First-principles data

rhombohedral VSe2 (vanadium selenide) (R3m), fixed TaSe2 cell by PBEsol+DMFT => largest lasting moment of a d shell in the paramagnet 0.721 μB, largest instantaneous moment of a d shell 1.958 μB, mass enhancement of the quasiparticles 1.727
rhombohedral IrNiSi4 (iridium nickel silicide) (R-3m), ε_[0001] = -0.8%, uniaxial by WC => density of states within about 0.2 eV of the Fermi level 0.228 states/eV per atom
hexagonal close-packed Rh by GFN1-xTB (tight binding) => volume 14.4 Å³ per atom [lab value: Rh (Fm-3m): volume 13.75 Å³/atom (diffraction)]
monoclinic Cd2HgBeTe4 (cadmium mercury beryllium telluride) (Cm) by HSE06 => computed band gap 1.39 eV
orthorhombic Ni2Co3RuSi4 (nickel cobalt ruthenium silicide) (Fmm2) by SevenNet-0 (machine-learned potential) => highest zone-centre vibration of the computed cell 459.9 cm⁻¹, energy relative to the P2/m order 4.734 meV/atom
C7H5ClO2 (P21) by r2SCAN+D3(BJ) => formation energy -0.28 eV per atom
trigonal Cd3SSe2 (P3m1), ε_[0001] = +1.2%, uniaxial by SevenNet-l3i5+D3(BJ) (machine-learned potential) => energy relative to the unstrained cell 0.677 meV/atom, uniaxial stress, positive in tension 0.661 GPa
monoclinic Mg2Zn2S3Se (C2/m) by HLE17 => computed band gap 0.93 eV
tetragonal Ni9AuSb2 (nickel gold antimonide) (P4/mmm) by PBEsol => formation energy -0.11 eV per atom
triclinic In3GaAl2N6 (indium gallium aluminum nitride) (P1) by r2SCAN => density 5.892 g/cm³, mean distance to the nearest neighbour 1.961 Å, lattice constant a 6.617 Å, lattice constant b 6.673 Å, lattice constant c 8.764 Å
alpha-NiMoO4 by BLYP => net magnetic moment 0.33 μB per atom
trigonal ZrMo2O8 (zirconium molybdenum oxide) (P-3m1) by AK13 => mean electron effective mass 0.96 electron masses
trigonal Mg3Zn3Se4Te2 (P3m1) by M06 => computed band gap 2.46 eV
orthorhombic Cu2ZnGeTe4 (Ama2) by PET-MAD-S 1.6 (machine-learned potential) => formation energy -0.24 eV per atom
tetragonal Hf2Pt2GaBi intermetallic (P-4m2) by PBEsol => mean electron effective mass 0.14 electron masses
tetragonal LaSiBi2 (P4/mmm) by PET-OMat-S (machine-learned potential) => shear modulus (Hill average) 15.97 GPa, Young's modulus (Hill average) 43.61 GPa, elastic constant C11 73.55 GPa, elastic constant C12 62.88 GPa, elastic constant C13 41.18 GPa, elastic constant C33 61.60 GPa
monoclinic HfNbCrN3 (hafnium niobium chromium nitride) (C2/c) by HSE06 (remark: doubtful: it includes the strain energy of another functional's geometry) => energy relative to the Imm2 order -17.74 meV/atom
tetragonal Co3Ir4 intermetallic (I4/mmm) by SOGGA => computed band gap 0.00 eV
Ni3Cu5 (P4mm), +2% uniaxial strain along [110], other dimensions held by vdW-DF-cx => computed band gap 0.00 eV
tetragonal O (P4_12_12), 4 GPa by r2SCAN+D3(BJ) => volume 12.9 Å³ per atom
rhombohedral PbSrSbBr (R3m) by LDA => hole mass (harmonic mean over directions) 0.421 m_e
cubic NpH2 (neptunium hydride) (Fm-3m), +1.6% (001) biaxial strain by MACE-MPA-0 (machine-learned potential) (remark: not the ground state) => energy relative to the unstrained cell 0.877 meV/atom, mean in-plane stress, positive in tension 0.772 GPa
tetragonal CdPb4Se5 (cadmium lead selenide) (I4/mmm), +1% (110) biaxial strain by GFN1-xTB (tight binding) => volume 26.4 Å³ per atom
tetragonal Mn2Hf2CSi2 (I4/mmm) by HSE06 (remark: doubtful) => volume 15.2 Å³ per atom